cadmoselite (CdSe) was studied in MS2, where its calculated band gap equals 1.0 eV. In the lab, it shows a band gap of 1.7 eV (bulk).
cubic TiSrO3 (space group Pm-3m, no. 221) was studied in GW (G0W0 from PBEsol), where its calculated band gap equals 3.4 eV. In experiments on it, the band gap is 3.1 eV (powder, diffuse reflectance).
Ba3SiSe (space group P3m1) was studied in HSEsol, where its calculated band gap equals 0.8 eV.
Within DFT (PBE), B20 RuGe (space group P213) (-0.75% biaxial strain in the (001) plane) (remark: doubtful: the gap is so narrow that the bands may be crossed or inverted) is found to have a calculated band gap of 0.1 eV. When unstrained RuGe (B20 cubic, P213) is measured, the band gap is 0.15 eV (ceramic, electrical resistivity).
VWNb2O8 (space group C2/m, no. 12) (+1.6% biaxial strain in the (100) plane) was studied in HSE06 hybrid DFT (remark: not the ground state), where its calculated band gap equals 0.0 eV.
rutile TiO2 (space group P42/mnm, no. 136) (+3% biaxial strain in the (110) plane, other dimensions held) was studied in TPSS, where its calculated band gap equals 2.1 eV. In the lab, unstrained TiO2 (rutile, P42/mnm) shows a band gap of 3.0 eV.
Within DFT (PBE), Cu2CsI3 (space group Cmcm, no. 63) (+2.25% biaxial strain in the (010) plane, other dimensions held) is found to have a calculated band gap of 2.0 eV.
Zn2Cd2S3Te (space group P3m1, no. 156) was studied in HSEsol, where its calculated band gap equals 0.4 eV.
Within PBE0@PBE, polar orthorhombic ZrO2 is found to have a calculated band gap of 6.6 eV. In experiments on ZrO2 (phase not stated), the band gap is 5.8 eV (indirect).
W4S3Se4Te (space group P3m1, no. 156) was studied in DFT-LDA, where its calculated band gap equals 0.5 eV.
Ag2YTm (space group Fm-3m, no. 225) was studied in PW91, where its calculated band gap equals 0.0 eV.
Within PBE+rVV10L, T′-CuLa2O4 (space group I4/mmm, no. 139) (at 2 GPa) is found to have a calculated band gap of 0.0 eV.
Within GW (G0W0 from PBEsol), SnSiC2 (space group P3m1, no. 156) is found to have a calculated band gap of 2.3 eV.
NbTi4Zr2N7 (space group R-3m, no. 166) (+1.5% biaxial strain in the (0001) plane) was studied in DFT-LDA, where its calculated band gap equals 0.0 eV.
ScYSi2O7 (space group C2, no. 5) (-0.8% biaxial strain in the (100) plane) was studied in GW (G0W0 from PBE), where its calculated band gap equals 7.5 eV.
Within DFT (PBE), delafossite CuInO2 (space group R-3m) is found to have a calculated band gap of 0.2 eV.
NbTaNa2O6 (space group R3, no. 146) (+1.5% biaxial strain in the (0001) plane) was studied in PBE0@PBE, where its calculated band gap equals 6.9 eV.
Hf3ZrO8 (space group C222, no. 21) was studied in DFT (PBEsol), where its calculated band gap equals 4.2 eV.
Within vdW-DF-cx, YLaC2I2 (space group Cm, no. 8) (+3.6% biaxial strain in the (001) plane, other dimensions held) is found to have a calculated band gap of 0.0 eV.
Within DFT (PBE), BaSrTi2O6 (space group P4/mmm) (+3% biaxial strain in the (001) plane) is found to have a calculated band gap of 1.6 eV. In experiments on Ba0.5Sr0.5TiO3 (alloy, Pm-3m), the optical gap is 3.05 eV (film, spin-coated at 5500 rpm on Si(100), annealed 850 C, reflectance Tauc plot).
Within HSE06@PBE, LuF3 (space group P-3c1, no. 165) (+3.6% uniaxial strain along [0001]) is found to have a calculated band gap of 10.6 eV.
MoCrN (space group P4/nmm) was studied in DFT (PBE), where its calculated band gap equals 0.0 eV.
Within DFT (PBE), CrW3O12 (space group P4/mmm, no. 123) (on the lattice of W3MoO12) (remark: doubtful) is found to have a calculated band gap of 0.0 eV.
Within DFT-LDA, Al3GaAs3Sb (space group Cm, no. 8) (+3% shear strain between [001] and [010]) is found to have a calculated band gap of 0.8 eV.